O8W2Zr in Pmn21, #31, neutral antisite tungsten on the zirconium sublattice, calculated in a cell of 44 atoms by r²SCAN -> theoretical widest gap in the density of states around EF 2.787 eV, theoretical ε(lowest unoccupied) − ε(highest occupied) 0.405 eV [experiment: undoped O8W2Zr (P213): band gap 4.0 eV]
Cl4Cs2Pt in P4/mmm, #123, neutral chlorine vacancy, calculated in a cell of 28 atoms by r²SCAN -> theoretical widest gap in the density of states around EF 1.523 eV, theoretical ε(lowest unoccupied) − ε(highest occupied) 1.523 eV
In2Ga5P6As in P1, Al substituting for In (next to 2 As and 2 P), 1 in 4 by HSE12s -> theoretical widest gap in the density of states around EF 2.144 eV, theoretical ε(lowest unoccupied) − ε(highest occupied) 2.144 eV
AuC2K in P4/mmm, #123, neutral antisite carbon on the gold sublattice, calculated in a cell of 32 atoms by HSE (remark: doubtful: the run may have ended in a false, metastable or unconverged electronic or spin state) -> theoretical widest gap in the density of states around EF 0.874 eV, theoretical ε(lowest unoccupied) − ε(highest occupied) 0.000 eV
AuNa2Rb3Sb2 in R-3m, #166 by mBJ -> theoretical widest gap in the density of states around EF 1.749 eV, theoretical ε(lowest unoccupied) − ε(highest occupied) 1.749 eV
ordered Si0.5Ge0.5 in Amm2, #38, silicon-site antimony (next to 3 Ge and 1 Si), 6.25% Sb doping, +1.5% biaxial strain in the (10-10) plane by HSE -> theoretical widest gap in the density of states around EF 0.724 eV, theoretical ε(lowest unoccupied) − ε(highest occupied) 0.000 eV [experiment: Si0.5Ge0.5 (alloy, amorphous): optical gap 1.43 eV (film, hydrogenated a-Si,Ge:H, about 50 at.% Ge, magnetron sputtered, Tauc plot)]
Cd5ZnSe3Te3 in P3m1, neutral Se vacancy (site 2 of 3), 36-atom cell by r²SCAN -> theoretical widest gap in the density of states around EF 0.856 eV, theoretical ε(lowest unoccupied) − ε(highest occupied) 0.856 eV
Ba2H6Ru in Fm-3m, #225, neutral ruthenium vacancy, calculated in a cell of 36 atoms by r²SCAN -> theoretical widest gap in the density of states around EF 1.988 eV, theoretical ε(lowest unoccupied) − ε(highest occupied) 0.000 eV
MoSe2Te2W in Pmm2, #25 by RS-DDH -> theoretical widest gap in the density of states around EF 1.107 eV, theoretical ε(lowest unoccupied) − ε(highest occupied) 1.107 eV
ilmenite LiNbO3, niobium-site selenium, 1 out of 8 by GW (G0W0 from r2SCAN) -> theoretical widest gap in the density of states around EF 2.507 eV, theoretical ε(lowest unoccupied) − ε(highest occupied) 1.917 eV [experiment: undoped LiNbO3 (R3c): optical gap 3.8 eV (optical absorption)]
double perovskite CoFeLa2O6 in R-3, #148 by r²SCAN -> theoretical widest gap in the density of states around EF 1.242 eV, theoretical ε(lowest unoccupied) − ε(highest occupied) 1.242 eV
HfZrO2Se2 in Pmm2, neutral Zr-on-Hf antisite, 24-atom cell by HSE06@PBE -> theoretical widest gap in the density of states around EF 1.799 eV, theoretical ε(lowest unoccupied) − ε(highest occupied) 1.799 eV
CGeSiSn in I212121, #24 by HSE -> theoretical widest gap in the density of states around EF 0.977 eV, theoretical ε(lowest unoccupied) − ε(highest occupied) 0.977 eV
ordered GaP0.875As0.125 in P3m1, #156, gallium-site aluminum (site 6 of 8), 1 out of 24 by HSE -> theoretical widest gap in the density of states around EF 1.888 eV, theoretical ε(lowest unoccupied) − ε(highest occupied) 1.888 eV
stannite Cu2Se4SiZn by GGA-PBEsol -> theoretical widest gap in the density of states around EF 0.384 eV, theoretical ε(lowest unoccupied) − ε(highest occupied) 0.384 eV [experiment: Cu2Se4SiZn (wurtz-stannite, Pmn21): band gap 2.2 eV (300 K, indirect)]
SSe2Zn3 in P3m1, #156, neutral sulfur vacancy (site 1 of 2), calculated in a cell of 36 atoms by HSE -> theoretical widest gap in the density of states around EF 2.231 eV, theoretical ε(lowest unoccupied) − ε(highest occupied) 2.231 eV
Al2CdS3Se in P1, #1 by DD-RSH-CAM -> theoretical widest gap in the density of states around EF 4.197 eV, theoretical ε(lowest unoccupied) − ε(highest occupied) 4.197 eV
Ba3PSb2 in P-62m, #189, antimony-site tin, Sn doping level: 12.5% by mBEEF -> theoretical widest gap in the density of states around EF 0.242 eV, theoretical ε(lowest unoccupied) − ε(highest occupied) 0.000 eV
FrNaH2 in P4/nmm, neutral H vacancy (4-fold site), 32-atom cell by HSE -> theoretical widest gap in the density of states around EF 2.218 eV, theoretical ε(lowest unoccupied) − ε(highest occupied) 0.845 eV, M_tot per cell 1 Bohr magnetons, maximum spin magnetic moment on a single atom 0.014 Bohr magnetons
AlGa5N6 in Pm, #6 by HSE -> theoretical widest gap in the density of states around EF 3.392 eV, theoretical ε(lowest unoccupied) − ε(highest occupied) 3.392 eV
C3Ca3Cl2 in Cmcm, #63 by vdW-DF2 -> theoretical widest gap in the density of states around EF 1.301 eV, theoretical ε(lowest unoccupied) − ε(highest occupied) 1.301 eV
Bi2O2Se in I4/mmm by HSE -> theoretical widest gap in the density of states around EF 1.086 eV, theoretical ε(lowest unoccupied) − ε(highest occupied) 1.086 eV
CsIO3 in Pmn21, #31, iodine-site germanium, 1 out of 6 by HSE -> theoretical widest gap in the density of states around EF 3.341 eV, theoretical ε(lowest unoccupied) − ε(highest occupied) 1.531 eV, M_tot per cell 1 Bohr magnetons, maximum spin magnetic moment on a single atom 0.370 Bohr magnetons [experiment: undoped CsIO3 (R3m): band gap 4.2 eV (powder)]
Cr3KO8 in P-1, #2, neutral chromium vacancy (6-fold site), calculated in a cell of 36 atoms by r²SCAN (remark: doubtful) -> theoretical widest gap in the density of states around EF 0.659 eV
AuBaScSe3 in P21/m, #11, neutral antisite gold on the scandium sublattice, calculated in a cell of 24 atoms by PBE0 -> theoretical widest gap in the density of states around EF 0.513 eV, theoretical ε(lowest unoccupied) − ε(highest occupied) 0.490 eV
Al2Ga6P7Sb in P1, #1, aluminum-site zinc (next to 2 P and 2 Sb), 1 out of 4 by BEEF-vdW (remark: doubtful) -> theoretical widest gap in the density of states around EF 0.481 eV
Al6Ge5 in R-3c, #167, germanium-site antimony (6-fold site), 1 out of 30 by HSE (remark: doubtful: the cell isn't fully relaxed) -> theoretical widest gap in the density of states around EF 0.876 eV, theoretical ε(lowest unoccupied) − ε(highest occupied) 0.000 eV
O4SnSr2 in P42/ncm, #138, tin-site rhenium, 1 out of 4 by HSE (remark: doubtful) -> theoretical widest gap in the density of states around EF 2.307 eV [experiment: undoped O4SnSr2 (Cmce): optical gap 4.6 eV (roughly, at an unstated temperature, by optical absorption)]
SrTcO3 in C2/m, Bi substituting for Tc, 1 in 6 by DFT-LDA (remark: doubtful) -> theoretical widest gap in the density of states around EF 0.466 eV
CdCu2SnTe4 in I-42m, #121, copper-site mercury, 1 out of 8 by HSE -> theoretical widest gap in the density of states around EF 0.531 eV, theoretical ε(lowest unoccupied) − ε(highest occupied) 0.000 eV
H3O2Rb in Cmc21, #36, rubidium-site cesium, 1 out of 6 by HSE -> theoretical widest gap in the density of states around EF 5.895 eV, theoretical ε(lowest unoccupied) − ε(highest occupied) 5.895 eV
wurtz-stannite AgCd2GaSe4 in Pmn21, #31, neutral selenium vacancy (site 2 of 3), calculated in a cell of 32 atoms by r²SCAN -> theoretical widest gap in the density of states around EF 1.253 eV, theoretical ε(lowest unoccupied) − ε(highest occupied) 1.253 eV [experiment: undoped AgCd2GaSe4 (Pmn21): band gap 1.7 eV (293 K, optical absorption edge)]